Calculated properties

Within HSE, a freestanding sheet of rhombohedral BiSbTe$_{3}$ (space group R3m, no. 160) (2 layers) is found to have a calculated E$_{g}$ of 0.70 eV. Within LDA, a freestanding sheet of hexagonal WS$_{2}$ (space group P6$_{3}$/mmc, no. 194) (2 layers) is found to have an ionization energy of 5.50 eV. In experiments on WS2 (R3m), the ionisation energy is 5.74 eV (film, 1 layer). Within GGA-PBEsol, an isolated sheet of WVS₄ (tungsten vanadium sulfide) is found to have a N(E) within ~0.4 eV of E$_{F}$ of 0.472 states/eV per atom. orthorhombic Ru$_{3}$CoNb$_{2}$Ti$_{2}$ (space group Fmmm, no. 69) was studied in WC, where its magnetic moment per atom equals 0.24 μB per atom.